{"compound": "LuNiSn", "space_group": "Pnma, no. 62", "method": "r2SCAN meta-GGA", "ΔHf [eV per atom]": -0.7}
{"compound": "(111) CuBeAlO4 surface", "space_group": "Pnma, no. 62", "method": "r2SCAN+U", "E_surf [J/m^2]": 1.6}
{"compound": "FeCo4Ga", "space_group": "C2/m", "method": "r2SCAN meta-GGA", "largest site-resolved magnetic moment [Bohr magnetons]": 3.01, "magnetization [T]": 1.67, "spin polarization ratio at the Fermi energy (absolute value) [%]": 57, "energy of the lowest non-ferromagnetic order relative to the ferromagnetic state [meV per magnetic atom]": 52}
{"compound": "BaLaHOF2", "space_group": "P4/nmm", "system": "K on Ba's site", "method": "r2SCAN+rVV10, against HSE06's band edges", "EC − ED [eV]": 1.67, "acceptor level above the VBM [eV]": 1.85, "deepest defect level measured from the nearest band edge [eV]": 1.67}
{"compound": "Ga2GeSe4", "space_group": "P2_1, no. 4", "method": "HSE06 hybrid DFT", "calculated minimum direct band gap [eV]": 2.28}
{"compound": "ZnTaAsO6", "space_group": "P312, no. 149", "method": "r2SCAN meta-GGA", "G [GPa]": 55, "modulus of elasticity [GPa]": 147}
{"compound": "aluminum orthoniobate", "space_group": "I4_1md, no. 109", "method": "HSE06 hybrid DFT", "calculated bandgap [eV]": 3.7}
{"compound": "YAgZrF8", "space_group": "C2/c, no. 15", "method": "HSE06 hybrid DFT", "ΔHf [eV per atom]": -3.6}
{"compound": "Pb3LaRhTi3O12", "space_group": "R3, no. 146", "system": "aluminum on the titanium site (Al_Ti)", "method": "the study of a defect (r2SCAN, along one configuration coordinate)", "HR factor of the defect": 6.8}
{"compound": "(112) Nb4CoGa surface", "space_group": "P4/mcc, no. 124", "system": "spin-unpolarized", "method": "r2SCAN meta-GGA", "E_vac − EF [eV]": 4.2}
{"compound": "plumbous oxide", "space_group": "P4/nmm, no. 129", "method": "r2SCAN meta-GGA", "cell volume per atom [A^3/atom]": 21, "experiment": "volume = 19.64 Å³/atom (diffraction)"}
{"compound": "Ag3SF", "space_group": "C2/c, no. 15", "method": "r2SCAN+rVV10", "cell volume per atom [A^3/atom]": 17}
{"compound": "Ti2WRe", "space_group": "Fm-3m, no. 225", "method": "r2SCAN meta-GGA", "density [g/cm³]": 12.59, "signed distance to the hull of all other phases (positive above) [meV per atom]": 155, "cohesive energy of the solid [eV per atom]": 6.35, "Fermi-level density of states [per eV per atom]": 1.40}
{"compound": "Tl2ZnO2", "space_group": "C2/c", "method": "r2SCAN meta-GGA", "cell volume per atom [A^3/atom]": 20}
{"compound": "(102) PaV2Si2C surface", "space_group": "P4/mmm, no. 123", "method": "GGA-PBEsol", "E_surf [J/m^2]": 2.4}
{"compound": "gadolinium disilicate", "space_group": "C2/m, no. 12", "method": "r2SCAN meta-GGA", "ΔHf [eV per atom]": -3.4}
{"compound": "TiNb2B6", "space_group": "R-3m", "system": "interstitial H", "method": "r2SCAN meta-GGA", "binding energy of a single interstitial H atom [eV]": -0.37, "excess volume of the cell with one added H atom over the pristine cell [Å³]": 1.1, "change in total cell magnetisation on addition of one hydrogen atom [Bohr magnetons]": 0.00}
{"compound": "ordered ZrGe0.5Si0.5Se", "space_group": "Immm, no. 71", "method": "r2SCAN meta-GGA", "G [GPa]": 66, "modulus of elasticity [GPa]": 165}
{"compound": "beryllium selenide", "space_group": "Pmmn, no. 59", "method": "r2SCAN meta-GGA", "total magnetic moment per atom [μ_B/atom]": 0.0}
{"compound": "Sn12Ge11TeO48", "space_group": "P2/m, no. 10", "method": "G0W0@r2SCAN, before the exciton", "calculated QP gap Eg (G₀W₀, no e–h interaction) [eV]": 1.56}
{"compound": "NaLi8Sb3", "space_group": "P-3m1, no. 164", "method": "optB86b-vdW", "total magnetic moment per atom [μ_B/atom]": 0.0}
{"compound": "(10-10) ThCo surface", "space_group": "P6_3/mmc, no. 194", "system": "spin-unpolarized", "method": "r2SCAN+rVV10", "E_vac − EF [eV]": 2.7}
{"compound": "Ca4NiAu3", "space_group": "Cm", "method": "r2SCAN meta-GGA", "total magnetic moment per atom [μ_B/atom]": 0.0}
{"compound": "Hf3Ti3C2N3", "space_group": "P21/m", "system": "dilute Cu solute", "method": "r2SCAN meta-GGA", "enthalpy of solution of Cu [eV]": 2.73, "Cu solution enthalpy at saturation [eV]": 2.84, "relaxation volume of the Cu solute [Å³]": 10.2, "heat of solution at saturation minus that from the element [eV]": 0.11}
{"compound": "(001) Mn2Cu2In3 surface", "space_group": "Pnma, no. 62", "method": "r2SCAN meta-GGA", "E_vac − EF [eV]": 4.2}
{"compound": "normal spinel magnesium aluminium oxide", "method": "r2SCAN meta-GGA", "cell volume per atom [A^3/atom]": 9, "experiment": "volume = 9.42 Å³/atom (diffraction)"}
{"compound": "rubidium fluoride", "space_group": "P6_3/mmc, no. 194", "method": "r2SCAN meta-GGA", "electronic part of the relative permittivity at the r²SCAN level": 2.04, "experiment": "RbF (Fm-3m): electronic permittivity = 1.94"}
{"compound": "vanadium(IV) fluoride", "space_group": "C2/c, no. 15", "method": "r2SCAN+U+rVV10", "calculated bandgap [eV]": 2.1}
{"compound": "SrLaTaO4F2", "space_group": "P-1, no. 2", "method": "r2SCAN meta-GGA", "bulk modulus [GPa]": 111}
{"compound": "sodium bismuth disulfide", "space_group": "Fd-3m, no. 227", "method": "r2SCAN+rVV10", "cell volume per atom [A^3/atom]": 23}
{"compound": "CaNi35Zn44", "space_group": "P-1, no. 2", "method": "r2SCAN meta-GGA", "calculated bandgap [eV]": 0.0}
{"compound": "calcite LuBO3", "space_group": "R-3c", "system": "(10-14) surface", "method": "r2SCAN meta-GGA", "E_surf [J/m^2]": 1.0}